## MnNi12Sb3 in P4/mmm
r2SCAN meta-GGA results
formation energy from the elements: -0.12 eV atom⁻¹

## PbZrO4 in P21212
r2SCAN meta-GGA results
mean atomic volume: 12.8 Å3/atom

## Ba5In5O12 in P-1
r2SCAN meta-GGA results
G: 41 GPa
elastic modulus (E): 108 GPa

## Fe2Zn5 in P3m1
r2SCAN meta-GGA results
formation energy from the elements: -0.01 eV atom⁻¹

## Sr2Sc2O5 in Ima2
r²SCAN+rVV10 results
net magnetic moment μ: 0.00 Bohr magnetons per atom

## Mg2Si5N8 in Cc
the study of doping limits (r²SCAN, against HSE06's band edges) results
n-type pinning energy below the CBM: 1.00 eV
p-type doping limit relative to the valence band maximum: 0.89 eV

## HfNbSi in P4/nmm
r2SCAN meta-GGA results
net magnetic moment μ: 0.00 Bohr magnetons per atom

## Nb3N (101) in Pnma
r2SCAN meta-GGA results
surface energy γ: 2.51 J m⁻²

## Bi16Sc15AsO48 in R3
r²SCANh results
net magnetic moment μ: 0.00 Bohr magnetons per atom

## LaNi2SnSb (112) in P4/nmm, no spin
r2SCAN meta-GGA results
work function φ: 3.91 eV

## Ag2InF6 in P42/mnm
HSE06 hybrid DFT results
maximum magnetic moment on an individual atom: 0.35 μB
μ0M: 0.08 T
energy of the lowest non-ferromagnetic order relative to the ferromagnetic state: 14 meV per magnetic atom

## Nd4Mg3Co2 in P2/m
DFT-LDA results
density ρ: 6.03 g/cc
energy above the convex hull of competing phases: 5 meV atom⁻¹
DOS at EF: 0.70 per eV per atom

## BaAg3Te3 in Immm
r²SCAN+rVV10 results
density ρ: 6.69 g/cc
energy above the convex hull of competing phases: 77 meV atom⁻¹
cohesive energy: 3.35 eV atom⁻¹
DOS at EF: 0.47 per eV per atom

## tetradymite Bi2Te2S in R-3m
r2SCAN meta-GGA results
mean atomic volume: 33.3 Å3/atom
lab value: volume = 32.29 Å³/atom (diffraction)

## Hf(CN2)2 in Pbcn, Sc_{Hf}
the study of a defect (r²SCAN, against HSE06's band edges, with one trapped carrier's self-interaction removed) results
formation energy of the defect with the Fermi level at mid-gap, under growth conditions that favour it: 0.79 eV

## CdSb2 in I4122, F_{i}
a hydrogen-like model (on r²SCAN+rVV10's band mass) results
remark: a hydrogen-like estimate
donor level below the CBM (HSE06): 0.00 eV
deepest defect energy level above the VBM or below the CBM, whichever is closer (DFT-HSE06): 0.00 eV